Simulation summary

Calculations on the (110) facet of GaSb-I (6.5 Å thick film) with HSE06 yield an E_vac − E_CBM of 4.54 eV. Measurements on it find an electron affinity of 4.06 eV (single crystal, (110) face, photoelectric threshold minus gap). With rev-vdW-DF2, we obtain for a 2D sheet of SnBiSbTe4 (R3m, rhombohedral) (number of layers: 2) (remark: doubtful) an E_vac − E_CBM of 4.60 eV. With PBE+D3(BJ), we obtain for a sheet of PtSeTe (P3m1) (1 layer) (remark: doubtful) an E_vac − E_CBM of 3.80 eV. With LDA, we obtain for the (100) facet of ordered Sc0.75In0.25N (I4/mmm, tetragonal) (11.3 Å thick film) an E_vac − E_CBM of 3.17 eV. Calculations on the (001) facet of SrCuO2 (Cmcm, orthorhombic) (4.0 Å thick film) with optB86b-vdW yield an E_vac − E_CBM of 4.05 eV. Calculations on the (010) facet of K4HfCS6 (Imm2, orthorhombic) (5.7 Å thick film) with r²SCAN yield an E_vac − E_CBM of 1.98 eV. With PBE+D3(BJ), we obtain for the (100) facet of ordered Ge0.5Si0.5O2 (Cmmm, orthorhombic) (6.1 Å thick film) an E_vac − E_CBM of 4.92 eV. With LDA, we obtain for a 2D sheet of PbSnO2 (P4/nmm, tetragonal) (number of layers: 4) an E_vac − E_CBM of 3.23 eV. Calculations on the (001) facet of CaWO4 (I4_1/a, tetragonal) (8.6 Å thick film) with PBEsol yield an E_vac − E_CBM of 3.62 eV. With LDA, we obtain for a sheet of AgSbBr4 (P2/m) (3 layers) an E_vac − E_CBM of 5.00 eV. With PBEsol, we obtain for the (11-20) facet of ordered Mg0.5Zn0.5O (R3m, rhombohedral) (4.9 Å thick film) an E_vac − E_CBM of 3.06 eV. With PBEsol, we obtain for a 2D sheet of TiCrBr3Cl3 (remark: doubtful) an E_vac − E_CBM of 5.00 eV. Calculations on the (010) surface of SnSiO4 (Cmmm) (9.8 Å film) with PBE yield an E_vac − E_CBM of 5.74 eV. With r²SCAN, we obtain for the (11-20) surface of TiSiC2 (P3m1) (9.7 Å film) an E_vac − E_CBM of 3.19 eV. With PBEsol+D3, we obtain for the (010) surface of In4GaAs2Sb3 (Cm) (8.9 Å film) an E_vac − E_CBM of 3.70 eV. With PBE+D3(BJ), we obtain for a sheet of WSSe (Imm2) (2 layers) an E_vac − E_CBM of 3.78 eV. Calculations on the (11-20) facet of ordered Hg0.5Zn0.5Te (R3m, rhombohedral) (11.1 Å thick film) with r2SCAN+D4 yield an E_vac − E_CBM of 4.04 eV. Calculations on the (11-20) surface of BiSb (R3m) (6.7 Å film) with LAK yield an E_vac − E_CBM of 4.22 eV. Calculations on the (110) surface of ZnO (F-43m) (6.5 Å film) with PBE yield an E_vac − E_CBM of 4.65 eV. In the lab, ZnO (P63mc) shows an electron affinity of 4.35 eV (approximate). Calculations on the (11-20) facet of w-BN (8.9 Å thick film) with HSE06@PBE yield an E_vac − E_CBM of 2.22 eV. As measured, BN (cubic, F-43m) has an electron affinity of -0.3 eV. With PBE, we obtain for a 2D sheet of SiSSe (remark: doubtful) an E_vac − E_CBM of 5.30 eV. Calculations on the (001) facet of orthorhombic BaBr2 (4.9 Å thick film) with PBE0@PBE yield an E_vac − E_CBM of 1.67 eV. Calculations on the (110) facet of HfPtS2Se2 (Imm2, orthorhombic) (10.6 Å thick film) with BLYP yield an E_vac − E_CBM of 5.12 eV. Calculations on the (11-20) facet of K4ZnP2 (R-3m, rhombohedral) (14.2 Å thick film) with r²SCAN yield an E_vac − E_CBM of 2.00 eV. With PBEsol, we obtain for the (11-20) surface of wurtzite ZnTe (P63mc) (8.6 Å film) an E_vac − E_CBM of 3.24 eV. Measurements on ZnTe (cubic, F-43m) find an electron affinity of 3.53 eV (298 K). Calculations on the (110) facet of rock-salt SrTe (Fm-3m, cubic) (18.7 Å thick film) with PBEsol yield an E_vac − E_CBM of 2.79 eV. In the lab, SrTe (Fm-3m) shows an electron affinity of 2.4 eV (temperature dependence of conductivity and thermionic emission). With PBE, we obtain for a sheet of Al4Ga2Se5S (remark: doubtful) an E_vac − E_CBM of 3.78 eV. Calculations on the (11-20) surface of CuPt-ordered Ga2AsSb (R3m) (4.2 Å film) with optB88-vdW yield an E_vac − E_CBM of 3.84 eV. Calculations on the (10-11) facet of Si-XII (10.4 Å slab, dangling bonds saturated with H) with PBEsol yield an E_vac − E_CBM of 3.93 eV. With LAK, we obtain for the (100) facet of Li3Cl2I (I4/mmm, tetragonal) (3.9 Å thick film) an E_vac − E_CBM of 1.77 eV. With LDA, we obtain for the (11-20) facet of ordered CdSe0.5Te0.5 (P3m1, trigonal) (6.6 Å thick film) an E_vac − E_CBM of 4.14 eV. With HSE06@PBE, we obtain for the (0001) facet of SnO2 (P3_221, trigonal) (12.8 Å thick film) an E_vac − E_CBM of 5.82 eV. Experimentally, SnO2 (phase not stated) has an electron affinity of 4.3 eV (conduction band minimum relative to vacuum).